First-principles data

stannite-type Ag2ZnSnS4, +1% biaxial strain in the (110) plane | LDA (remark: without LO-TO splitting) | highest-frequency Γ mode without LO–TO splitting: 329 cm^-1
Ti3AlC in Pm-3m, #221, -1.2% biaxial strain in the (001) plane | r²SCAN | mean atomic volume: 14 Å³/atom
Ba2ScO3F in P4/nmm, #129, -0.8% uniaxial strain along [001] | r²SCAN | lowest optical phonon frequency at Γ (imaginary shown as negative): 44.82 cm^-1
BaTiNb2O8 in P-3m1, #164, -3% uniaxial strain along [11-20] | GGA-PBEsol | strain energy: 3.893 meV atom⁻¹ | longitudinal stress in uniaxial tension (+) or compression (−): -2.445 GPa
KNa2VSe4 in I-42m, #121 | r²SCAN (remark: doubtful) | average high-frequency dielectric constant: 4.801 | polarization-averaged long-wavelength refractive index: 2.191
Al3P2Sb in I-4m2 | r²SCAN (remark: without LO-TO splitting) | highest-frequency Γ mode without LO–TO splitting: 422 cm^-1
CaH4Se2Br2 in C2/m | HSE | enthalpy of formation: -0.7 eV per atom
GaAl5P3As3 in P3m1, #156 | PET-OMAD-S (machine-learned potential) | c44: 31.37 GPa | Hill-averaged Poisson ratio: 0.279 | calculated Vickers hardness (empirical relation): 5.754 GPa | longitudinal wave velocity of the polycrystalline aggregate: 6.095 km/s | transverse elastic wave velocity in the polycrystal: 3.374 km/s | Θ_D (elastic): 401.9 K
Ga3Bi3Te4Se2 in P-1, #2 | r²SCAN (remark: without LO-TO splitting) | highest-frequency Γ mode without LO–TO splitting: 123 cm^-1
LaAuSi in P63mc, #186 | GGA-PBEsol | average DOS within approximately ±0.2 eV of the Fermi level: 0.520 states/eV per atom | Hill-averaged shear modulus G_H: 43.93 GPa | E_Hill: 114.2 GPa | c11: 186.0 GPa | c12: 74.60 GPa | c13: 71.00 GPa
Fe8Sb3As in I4mm, #107 | r²SCAN | average DOS within approximately ±0.4 eV of the Fermi level: 0.487 states/eV per atom | spin polarization around the Fermi energy: -27.31 % | ω_max(Γ) of the simulation cell: 290.9 cm^-1 | maximum local spin moment: 2.943 μ_B | excess enthalpy over a mechanical mixture of P4/nmm Fe2As and P4/nmm Fe2Sb: 18.40 meV atom⁻¹
NiAg7 in Fm-3m, #225 | PET-OMat-S (machine-learned potential) | longitudinal wave velocity of the polycrystalline aggregate: 3.650 km/s | transverse elastic wave velocity in the polycrystal: 1.594 km/s | Θ_D (elastic): 208.9 K
Sr2Ni2GaGe in P4mm, #99 | HSE | enthalpy of formation: -0.4 eV per atom
ZrTa2C in Cmmm | vdW-DF-cx | calculated VBM–CBM gap: 0.0 eV
B1 NaF, +1.5% biaxial strain in the (111) plane | r²SCAN | strain energy: 1.472 meV atom⁻¹ | average in-plane stress (tensile positive): 1.487 GPa
NiTe2 in Pa-3 | r²SCAN (remark: doubtful: the k-mesh, or the interpolation on it, may be too coarse) | orientation-averaged linear thermal expansion coefficient α_L(300 K): 16.99 ppm/K | average Grüneisen parameter at 300 K: 2.175
Au2BrI in P-421m, -0.5% uniaxial strain along [110] | HSE06+D3(BJ) | mean atomic volume: 29 Å³/atom
MgPb3Sn2Se6 in P3m1, +5.4% shear strain between [11-20] and [1-100] | N12 | calculated VBM–CBM gap: 0.0 eV
VTe2 in P63mc | HSE12 | maximum local spin moment: 1.992 μ_B
Pt2AgSn in Fm-3m, #225 | r2SCAN-L | calculated VBM–CBM gap: 0.0 eV
AuRhS2 in R-3m, #166 | MACE-MPA-0 (machine-learned potential) | Hill-averaged shear modulus G_H: 25.64 GPa | E_Hill: 69.52 GPa | c11: 101.3 GPa | c12: 39.93 GPa | c13: 69.85 GPa | c33: 247.3 GPa
Zr3CoZn2 in P4/mmm, #123 | r²SCAN (remark: not the ground state; doubtful) | lowest optical phonon frequency at Γ (imaginary shown as negative): 67.58 cm^-1
TiNiZnIn in F-43m, #216 | HSE | calculated VBM–CBM gap: 0.0 eV
Sb4Se3 in Pnma, at 2 GPa | r2SCAN+D3(BJ) | lowest optical phonon frequency at Γ (imaginary shown as negative): 18.98 cm^-1
CdHfF6 in Fm-3m, #225, at 16 GPa | LDA | average high-frequency dielectric constant: 2.165 | polarization-averaged long-wavelength refractive index: 1.471 | birefringence n_∥ − n_⊥ relative to the optic axis: 0.000
CoSiN2 in P63/mmc, on the lattice of CoCN2 | vdW-DF2 (remark: without LO-TO splitting) | highest-frequency Γ mode without LO–TO splitting: 1268 cm^-1
Ag8CuNi in Cmmm, #65, -3% biaxial strain in the (001) plane | GGA-PBEsol | lowest optical phonon frequency at Γ (imaginary shown as negative): 72.42 cm^-1
LaIn2BiS4 in P2/m, #10 | r²SCAN | electron effective mass: 0.21 m0
CGeSi4 in P3m1, #156 | r²SCAN | D_calc: 3.157 g/cm3 | average nearest-neighbor distance: 2.140 Å | lattice parameter along the a axis: 3.643 Å | length of lattice vector c: 18.03 Å | mean distance between the carbon site and the 4 closest atoms: 2.114 Å
Ca2La2Ru in P4/mmm | r2SCAN+rVV10 | enthalpy of formation: -0.1 eV per atom
MgZr3N in Pmmm, #47, -1.2% biaxial strain in the (100) plane | HISS | average DOS within approximately ±0.2 eV of the Fermi level: 0.325 states/eV per atom | strain energy: 4.535 meV atom⁻¹ | average in-plane stress (tensile positive): -3.272 GPa
NbNO in I41md | optB88-vdW | mean atomic volume: 13 Å³/atom; vs experiment: NbNO (P21/c): volume 10.65 Å³/atom (diffraction)